First-principles data

K3MnS4 in P-6
functional: r2SCAN+rVV10
largest atom-resolved magnetic moment: 2.96 μ_B
saturation magnetisation μ_0M_s: 0.00 T
energy of the lowest non-ferromagnetic order relative to the ferromagnetic state: -60 meV per magnetic atom

NaMn4AsSe3 in No. 1
functional: r2SCAN+rVV10
largest atom-resolved magnetic moment: 4.00 μ_B
saturation magnetisation μ_0M_s: 0.00 T
energy of the lowest non-ferromagnetic order relative to the ferromagnetic state: -445 meV per magnetic atom

Cs3Fe3O4(SeO3)2 in No. 5
functional: DFT-PBE
largest atom-resolved magnetic moment: 3.16 μ_B
saturation magnetisation μ_0M_s: 0.00 T
energy of the lowest non-ferromagnetic order relative to the ferromagnetic state: -613 meV per magnetic atom

MgMn2Co6Ge4 in No. 191
functional: DFT (r2SCAN)
largest atom-resolved magnetic moment: 3.90 μ_B
saturation magnetisation μ_0M_s: 0.00 T
energy of the lowest non-ferromagnetic order relative to the ferromagnetic state: -47 meV per magnetic atom

Cr3OsO6(OH)2 in No. 12
functional: DFT (r2SCAN)
largest atom-resolved magnetic moment: 2.47 μ_B
saturation magnetisation μ_0M_s: 1.11 T

MnTiF8 in No. 12
functional: r2SCAN+U
largest atom-resolved magnetic moment: 2.37 μ_B
saturation magnetisation μ_0M_s: 0.00 T
energy of the lowest non-ferromagnetic order relative to the ferromagnetic state: -1 meV per magnetic atom

MnCuGa in No. 194
functional: DFT (r2SCAN)
largest atom-resolved magnetic moment: 3.85 μ_B
saturation magnetisation μ_0M_s: 0.00 T
modulus of the electron spin polarization P(E_F): 0.0 %
energy of the lowest non-ferromagnetic order relative to the ferromagnetic state: -34 meV per magnetic atom

Fe3AlO6 in R-3
functional: DFT (r2SCAN)
largest atom-resolved magnetic moment: 3.84 μ_B
saturation magnetisation μ_0M_s: 0.00 T
energy of the lowest non-ferromagnetic order relative to the ferromagnetic state: -300 meV per magnetic atom

NaFe11O17 in R3m
functional: r2SCAN+U
largest atom-resolved magnetic moment: 3.95 μ_B
saturation magnetisation μ_0M_s: 0.00 T
energy of the lowest non-ferromagnetic order relative to the ferromagnetic state: -251 meV per magnetic atom

KCr2SbO6 in No. 182
functional: DFT (r2SCAN)
largest atom-resolved magnetic moment: 2.43 μ_B
saturation magnetisation μ_0M_s: 0.00 T
energy of the lowest non-ferromagnetic order relative to the ferromagnetic state: -1 meV per magnetic atom

KNiF4 in No. 63
functional: r2SCAN+U
largest atom-resolved magnetic moment: 0.88 μ_B
saturation magnetisation μ_0M_s: 0.00 T
energy of the lowest non-ferromagnetic order relative to the ferromagnetic state: -14 meV per magnetic atom

SrFe2O4 in No. 36
functional: hybrid DFT (HSE06)
largest atom-resolved magnetic moment: 3.70 μ_B
saturation magnetisation μ_0M_s: 0.00 T
energy of the lowest non-ferromagnetic order relative to the ferromagnetic state: -302 meV per magnetic atom

La3FeO6 in No. 36
functional: r2SCAN+U
largest atom-resolved magnetic moment: 3.74 μ_B
saturation magnetisation μ_0M_s: 0.37 T
energy of the lowest non-ferromagnetic order relative to the ferromagnetic state: 1 meV per magnetic atom

WMnB in No. 62
functional: DFT (r2SCAN)
largest atom-resolved magnetic moment: 1.92 μ_B
saturation magnetisation μ_0M_s: 0.70 T
modulus of the electron spin polarization P(E_F): 12 %
energy of the lowest non-ferromagnetic order relative to the ferromagnetic state: 64 meV per magnetic atom

SrGd2Al2O7 in No. 139
functional: DFT-PBE
largest atom-resolved magnetic moment: 6.79 μ_B
saturation magnetisation μ_0M_s: 0.00 T
energy of the lowest non-ferromagnetic order relative to the ferromagnetic state: -4 meV per magnetic atom

Cd2CrO4 in No. 227
functional: r2SCAN+U
remark: the magnetic order is undecided
largest atom-resolved magnetic moment: 1.57 μ_B
saturation magnetisation μ_0M_s: 0.26 T
energy of the lowest non-ferromagnetic order relative to the ferromagnetic state: 0.0 meV per magnetic atom

Gd2MnFe3 in No. 166
functional: DFT (r2SCAN)
largest atom-resolved magnetic moment: 7.61 μ_B
saturation magnetisation μ_0M_s: 0.63 T
modulus of the electron spin polarization P(E_F): 73 %
energy of the lowest non-ferromagnetic order relative to the ferromagnetic state: -189 meV per magnetic atom

TlUF6 in R-3m
functional: DFT (r2SCAN)
remark: the magnetic order is undecided
largest atom-resolved magnetic moment: 0.87 μ_B
saturation magnetisation μ_0M_s: 0.08 T
energy of the lowest non-ferromagnetic order relative to the ferromagnetic state: 0.0 meV per magnetic atom

infinite-layer SrFeO2 in No. 123
functional: hybrid DFT (HSE06)
largest atom-resolved magnetic moment: 3.41 μ_B
saturation magnetisation μ_0M_s: 0.00 T
energy of the lowest non-ferromagnetic order relative to the ferromagnetic state: -132 meV per magnetic atom
experiment: ordered moment = 3.6 μB (for Fe, 10 K, neutron powder diffraction)

manganese(III) sulfate in No. 60
functional: r2SCAN+U
largest atom-resolved magnetic moment: 3.37 μ_B

Ba3Fe2O7 in No. 156
functional: r2SCAN+U
largest atom-resolved magnetic moment: 3.52 μ_B
saturation magnetisation μ_0M_s: 0.00 T
energy of the lowest non-ferromagnetic order relative to the ferromagnetic state: -1 meV per magnetic atom

CsCl-type ScCo
functional: DFT (r2SCAN)
largest atom-resolved magnetic moment: 1.18 μ_B
saturation magnetisation μ_0M_s: 0.00 T
modulus of the electron spin polarization P(E_F): 0.0 %
energy of the lowest non-ferromagnetic order relative to the ferromagnetic state: -22 meV per magnetic atom

Mn4Ni3Pt in P4/mmm
functional: DFT (r2SCAN)
largest atom-resolved magnetic moment: 3.89 μ_B
saturation magnetisation μ_0M_s: 2.07 T
modulus of the electron spin polarization P(E_F): 9 %
energy of the lowest non-ferromagnetic order relative to the ferromagnetic state: 5 meV per magnetic atom

Na2MnN2 in Ibam
functional: DFT (r2SCAN)
largest atom-resolved magnetic moment: 1.70 μ_B
saturation magnetisation μ_0M_s: 0.00 T
energy of the lowest non-ferromagnetic order relative to the ferromagnetic state: -316 meV per magnetic atom